DFT results

DFT-PBEsol gives SiGe [P63/mmc, No. 194] a density of states within about 0.2 eV of the Fermi energy of 0.346 states/eV per atom, a mean Fermi velocity ⟨vF⟩ of 11.74 10⁵ m/s and an energy relative to the Cm phase of 255.1 meV per atom.
DFT-HSE06 gives CdZnSnO4 [Pmc21, No. 26] (at p = 16 GPa) a computed band gap of 2.50 eV.
DFT-r2SCAN predicts that a two-dimensional structure of ZrSnSe4 (in-plane uniaxial ε = +2%, ⊥ shortest lattice translation) has a workfunction of 6.08 eV.
In the lab, unstrained ZnS (zincblende, F-43m) shows a hole mass of 0.59 m_e (300 K). DFT (LDA) gives zinc-blende ZnS [F-43m] (+2.4% biaxial strain in the (001) plane, other dimensions held) a hole effective mass mh* harmonically averaged over directions of 0.336 mₑ and a strain-induced change in total energy of 11.48 meV per atom.
PBEsol+D3 predicts that InGa3Se4 [P3m1, No. 156] (under biaxial strain of -1% in the (0001) plane) has an average electron effective mass of 0.10 mₑ.
PET-MAD-S 1.6 (machine-learned potential) gives NbSi2C3 [P3m1, No. 156] an incompressibility of 204 GPa.
Experiment gives unstrained NbCr2 (Fd-3m) a volume of 14.13 Å³/atom (diffraction). PET-OMAD-S (machine-learned potential) gives C15 NbCr2 [Fd-3m] (+2.4% biaxial strain in the (001) plane) a V/N of 13.7 Å^3/atom.
SevenNet-l3i5 (machine-learned potential) predicts that Sn3Ge2SiN8 [Pm] (remark: without LO-TO splitting) has a highest phonon wavenumber at q = 0 (without LO–TO splitting) of 824 cm^-1.
MACE-MPA-0 (machine-learned potential) gives TaNb3C2N2 [Pm, No. 6] an E_form of -0.59 eV per atom.
DFT-PBEsol gives MnZrO3 [R-3, No. 148] a V/N of 12.0 Å^3/atom.
HSE03 gives HgMnS2 [P3m1] (remark: not the ground state) a largest local spin magnetic moment μ_spin of 4.505 μB.
DFT-PBE predicts that a two-dimensional structure of Bi2Sb4Te9 (ε_biax = +2% in plane) has a hole effective mass mh* harmonically averaged over directions of 0.954 mₑ, a strain-induced change in total energy of 5.559 meV per atom and an avg. in-plane σ2D (tension > 0) of 1.312 N/m.